GLLB-SC run on vacancy-ordered double perovskite PtCs₂Cl₆ (space group Fm3̄m), +1.6% [110] uniaxial strain finished: calculated smallest valence-to-conduction band gap at the same k-point = 3.585 eV; vs experiment: unstrained PtCs2Cl6 (Fm-3m): optical gap = 2.16 eV (powder)
HSE06 hybrid DFT run on ZrSrO₃ (space group R3̄) finished: calculated band-gap energy = 6.39 eV
r2SCAN meta-GGA run on Co₂LiSbSe₄ (space group I4̄2m), (001)-plane biaxial strain: -1% finished: a = 5.407 Å, c = 12.08 Å, crystallographic density Dx = 5.290 g/cm³, average nearest-neighbor distance ⟨dNN⟩ = 2.360 Å, minimum distance from Sb to its nearest neighbors = 2.711 Å, distance from Sb to its farthest first-shell neighbor = 2.711 Å
r2SCAN meta-GGA run on CoRu₃Sc₂ (space group R3̄m) finished: volume per atom = 15.5 Å³ per atom
MACE-MPA-0 (machine-learned potential) run on AlSrB₂O₆ (space group R3̄) finished: volume per atom = 11.5 Å³ per atom
BLYP run on Ge₆Se₅Te (space group C2/m), under 8 GPa finished: volume per atom = 23.1 Å³ per atom
rVV10 run on C₆H₁₂N₂PdS₄ (space group P1̄), under 3 GPa finished: calculated smallest valence-to-conduction band gap at the same k-point = 2.046 eV
DFT (PBEsol) run on WGaCl6 (space group F-43m) finished: volume per atom = 26.6 Å³ per atom
DFT (PBEsol) run on AlAg₂ (space group Pnma) finished: calculated band-gap energy = 0.00 eV
Stillinger-Weber (force field) run on Zn₅Cd₂S₇ (space group R3m) finished: lowest zone-center optical phonon frequency (negative if imaginary) = 36.23 cm⁻¹
HSE06+D3 run on HfTiS3Se (space group Cm), +1.8% shear strain between [001] and [010] finished: calculated band-gap energy = 0.88 eV
DFT-LDA run on Al₆CoLa (space group P4/mmm), constrained to the LaCoGa₆ lattice finished: electronic density of states near the Fermi level (within about 0.2 eV) = 0.411 states/eV per atom
TASK run on C₁₈H₈S₄ (space group P2₁/c) finished: hole effective mass (harmonic mean over directions) = 1.636 m0
PET-MAD-S 1.6 (machine-learned potential) run on Pt4Cu3 (space group I4/mmm), on the lattice of Au4Cu3 (remark: doubtful: it relaxed to a cell whose proportions differ from the given one's by over 8%) finished: bulk modulus = 120 GPa
r2SCAN meta-GGA run on Mo2Cr2C3 (space group C2/m), +1.5% uniaxial strain along [010] finished: volume per atom = 10.7 Å³ per atom
DFT (PBEsol) run on SnHfPb₂O₆ (space group P4/mmm) (remark: doubtful) finished: hole effective mass (harmonic mean over directions) = 1.622 m0
PET-OMat-S (machine-learned potential) run on RhRuZr₄ (space group P4/mmm) finished: bulk modulus = 132 GPa
PET-OMat-S (machine-learned potential) run on NiPtZr₂Si₂ (space group R3m) finished: formation energy from the elements = -0.90 eV atom⁻¹
PET-OMat-S (machine-learned potential) run on tetragonal Ru2Si3 (space group P-4c2) finished: volume per atom = 14.0 Å³ per atom; vs experiment: volume = 13.47 Å³/atom (diffraction)
DFT-LDA run on AgSbS₁₆F₆ (space group C2/c), under 2 GPa finished: hole effective mass (harmonic mean over directions) = 2.143 m0
v2-sregTM run on CuBC₄N₄ (space group P4̄3m) (remark: doubtful) finished: hole effective mass (harmonic mean over directions) = 4.699 m0
DFT (PBEsol) run on SrCu (space group I4/mmm) finished: volume per atom = 31.2 Å³ per atom
DFT (PBEsol) run on ordered GaTe₀.₅S₀.₅ (space group P4/mmm), under 2 GPa finished: electronic density of states near the Fermi level (within about 0.2 eV) = 0.336 states/eV per atom, mean Fermi velocity ⟨vF⟩ = 9.107 10⁵ m/s
DFT (PBEsol) run on PbSi₄O₉ (space group C2) finished: calculated smallest valence-to-conduction band gap at the same k-point = 3.602 eV
PBE0 run on rutile-type ZrO₂ finished: calculated smallest valence-to-conduction band gap at the same k-point = 6.047 eV; vs experiment: ZrO2 (monoclinic, P21/c): smallest direct gap = 5.3 eV (electron energy loss spectroscopy)
HSE06 hybrid DFT run on Ga₄Rh₂Zr₃ (space group P6̄) finished: volume per atom = 17.1 Å³ per atom
r2SCAN meta-GGA run on Zn₂Rh₄TiGe (space group P4/mmm), (001)-plane biaxial strain: +1% finished: out-of-plane strain ε⊥ for the (001) orientation = -1.285 %
DFT-LDA run on PbSnLi₈O₈ (space group Amm2), constrained to the Li₈SnGeO₈ lattice finished: hole effective mass (harmonic mean over directions) = 1.219 m0
DFT (PBEsol) run on Fe₄MnV₅ (space group P4/mmm), (001)-plane biaxial strain: -1.5% finished: volume per atom = 11.3 Å³ per atom
DFT (PBEsol) run on IrCr₅ (space group P4/mmm), under 2 GPa finished: volume per atom = 11.6 Å³ per atom
HISS run on BiSn₃Cu₄Ba₂ (space group P4̄m2), constrained to the Ba₂Pd₄Sn₃Bi lattice finished: electronic density of states near the Fermi level (within about 0.2 eV) = 0.413 states/eV per atom
DFT (PBEsol) run on In₂K₂IBr₅ (space group P1) finished: a = 7.876 Å, lattice constant b = 7.934 Å, c = 7.988 Å, crystallographic density Dx = 3.807 g/cm³, average nearest-neighbor distance ⟨dNN⟩ = 2.874 Å